DFT results

Measurements on HfB2 (P6/mmm) find a work function of 3.85 eV. When hexagonal HfB$_{2}$(10$\bar{1}$1) (slab thickness = 10.6 Å) is calculated with r²SCAN+SOC, the workfunction is 4.28 eV.
When Cs4Mg2SnSi in Amm2 is calculated with HSE06, the average distance from Sn to its 2 nearest neighbors is 2.797 Å.
When Heusler GdPd$_{2}$In(110) (slab thickness = 4.8 Å) is calculated with HSE06 (remark: doubtful: it includes the strain energy of another functional's geometry), the γ$_{surf}$ is 0.85 J/m².
We ran r²SCAN+D3(BJ)-ATM on an As-for-Te substitution (site 1 of 2) in Cu$_{2}$ZnSiSTe$_{3}$ in Cm, no. 8 (substituted fraction x = 1/12) and found that its calculated largest energy gap near the Fermi level is 0.681 eV and its calculated HOMO-LUMO gap is 0.000 eV.
When a neutral Br-on-Te antisite in Sr$_{2}$TeBr$_{2}$ in R$\bar{3}$m, no. 166 (supercell size: 35 atoms, reference: pure elements) is calculated with MACE-MPA-0+D3(BJ) (machine-learned potential), the E$_{form}$ is -0.21 eV.
When a N-for-O substitution in CdCoC$_{2}$O$_{6}$ in R$\bar{3}$, no. 148 (substituted fraction x = 1/24) is calculated with r2SCAN, the net spin magnetisation per cell is 13 μ_B and the maximum atom-resolved spin moment is 2.800 μ_B.
When V$_{3}$Co$_{7}$ intermetallic in C2/m, no. 12 is calculated with MEAM (force field), the lowest zone-center optical phonon frequency (negative if imaginary) is 98.67 1/cm.
When hafnium niobium molybdenum carbide (Hf$_{2}$NbMoC$_{4}$) in R3m, no. 160 is calculated with r²SCAN+D3(BJ)+SOC (remark: doubtful: it includes the strain energy of another functional's geometry), the enthalpy of formation is -0.74 eV per atom.
We ran HSE06 on Ni substituting for Li in LiSO3F in C2/m (1 in 8) and found that its calculated largest energy gap near the Fermi level is 3.421 eV, its calculated HOMO-LUMO gap is 3.421 eV, its net spin magnetisation per cell is 1 μ_B and its maximum atom-resolved spin moment is 0.960 μ_B.
When Zr$_{3}$Te$_{2}$Se in Cmcm, no. 63 is calculated with r2SCAN, the mean atomic volume is 22.9 A^3/atom.
When niobium vanadium silicide (Nb$_{2}$VSi$_{2}$) in P4/mbm, no. 127 is calculated with PBEsol, the near-Fermi-level density of states (DOS, window half-width ≈ 0.4 eV) is 0.679 states/eV per atom.
When Ti$_{2}$PtPdGa$_{2}$ intermetallic in P$\bar{6}$m2, no. 187 is calculated with r2SCAN, the lattice constant a is 4.383 Å and the c is 5.468 Å.
When a thin (100)-oriented layer of La$_{2}$AgSn$_{2}$ intermetallic (thickness: approx. 8 Å, indexing: ordered cell, substitution: Y for outermost La) is calculated with r2SCAN, the workfunction is 3.23 eV.
When a neutral missing Sc atom in scandium zirconium aluminum carbide (Sc$_{2}$ZrAlC) in P4/mmm, no. 123 (supercell of 30 atoms) is calculated with r²SCAN+D3(BJ), the near-Fermi-level density of states (DOS, window half-width ≈ 0.4 eV) is 0.354 states/eV per atom.
When the (111) surface of Y6Al2C in Fm-3m (5.5 Å film) is calculated with r²SCAN+SOC, the workfunction is 3.67 eV.
When a (001)-oriented surface of hafnium iron germanide (HfFeGe) in P4/nmm, no. 129 (slab thickness = 12.4 Å) is calculated with r2SCAN, the workfunction is 3.53 eV.
When a (11$\bar{2}$0)-oriented surface of yttrium gallium selenide (Y$_{2}$Ga$_{2}$Se) in R$\bar{3}$m, no. 166 (slab thickness = 8.2 Å) is calculated with HSE06, the calculated VBM–CBM gap is 0.00 eV.
We ran HSE06 on rubidium silver chloride (Rb$_{2}$AgCl$_{7}$) in C2/m, no. 12 and found that its calculated VBM–CBM gap is 1.82 eV.
In the lab, Pb2MoO5 (C2/m) shows a refractive index of 2.18 (single crystal, at 633 nm). We ran ωB97X on lead molybdenum oxide (Pb$_{2}$MoO$_{5}$) in I4mm, no. 107 and found that its absorption edge at α = 10 μm⁻¹ is 8.067 eV, its R(589 nm) is 8.966 %, its refractive index at a wavelength of 589 nm is 1.855, its k at 589 nm is 0.000, its refractive index at a wavelength of 193 nm is 2.107 and its k at 193 nm is 0.000.
We ran r2SCAN on Sc$_{4}$RhPd$_{2}$Ag intermetallic in R$\bar{3}$m, no. 166 and found that its near-Fermi-level density of states (DOS, window half-width ≈ 0.2 eV) is 0.558 states/eV per atom.
When a neutral Sb-on-Pt antisite in PtSiSb in Pbca, no. 61 (supercell of 24 atoms) is calculated with r2SCAN, the average outward movement of the atoms coordinating the defect site is 0.203 Å and the largest atomic shift in the host crystal is 0.301 Å.
We ran PBEsol on Sc8C2N3 in C2/m and found that its K$_{0}$ is 124 GPa.
When Au$_{5}$Cu$_{3}$ intermetallic in P4/mmm, no. 123 is calculated with EAM (force field), the mean atomic volume is 15.1 A^3/atom.
We ran HSE06 on a Co-for-Pd substitution in MnFe$_{3}$PdNi intermetallic in Pm, no. 6 (substituted fraction x = 1/6) (remark: doubtful: it includes the strain energy of another functional's geometry) and found that its energy of substitution is 0.42 eV.
When a neutral missing Sr atom (site 2 of 2) in strontium copper arsenide (Sr$_{3}$Cu$_{4}$As$_{4}$) in P$\bar{3}$m1, no. 164 (supercell of 33 atoms) is calculated with SOGGA, the near-Fermi-level density of states (DOS, window half-width ≈ 0.4 eV) is 0.411 states/eV per atom.
Experimentally, Mo2Se3Te (alloy, P63/mmc) has an optical gap of 1.42 eV (1 layer, photoluminescence peak). When a sheet of Mo2Se3Te in P2/m (2 layers) is calculated with HSE06+D3, the calculated VBM–CBM gap is 1.54 eV.
When a thin (100)-oriented layer of calcium palladium nickel phosphide (CaPdNiP$_{2}$) (roughly 8 angstroms thick) is calculated with vdW-DF2, the workfunction is 4.25 eV.
When the neutral O interstitial in Ga$_{4}$Al$_{4}$N$_{7}$As in Cm, no. 8 (supercell size: 32 atoms, reference: pure elements) is calculated with SevenNet-l3i5 (machine-learned potential), the E$_{form}$ is -0.90 eV.
We ran PET-OMat-S (machine-learned potential) on LaYNiCu intermetallic in F$\bar{4}$3m, no. 216 and found that its modulus of rigidity (Hill average) is 22.57 GPa, its polycrystalline Young's modulus (Hill) is 60.91 GPa, its C11 is 102.6 GPa, its C12 is 49.64 GPa, its C44 is 20.29 GPa and its Poisson's ratio ν$_{H}$ in the Hill approximation is 0.349.
We ran BEEF-vdW on P substituting for N (site 1 of 2) in Zr3CN2 in P-6m2 (1 in 12) (remark: doubtful: it includes the strain energy of another functional's geometry) and found that its energy of substitution is 2.48 eV.
When Cr$_{4}$Ni intermetallic in Fmmm, no. 69 is calculated with HSE06, the calculated VBM–CBM gap is 0.00 eV.
We ran r²SCAN+D3(BJ) on a (100)-oriented surface of SrNbIr intermetallic in P4/nmm, no. 129 (slab thickness = 11.3 Å) and found that its workfunction is 3.19 eV.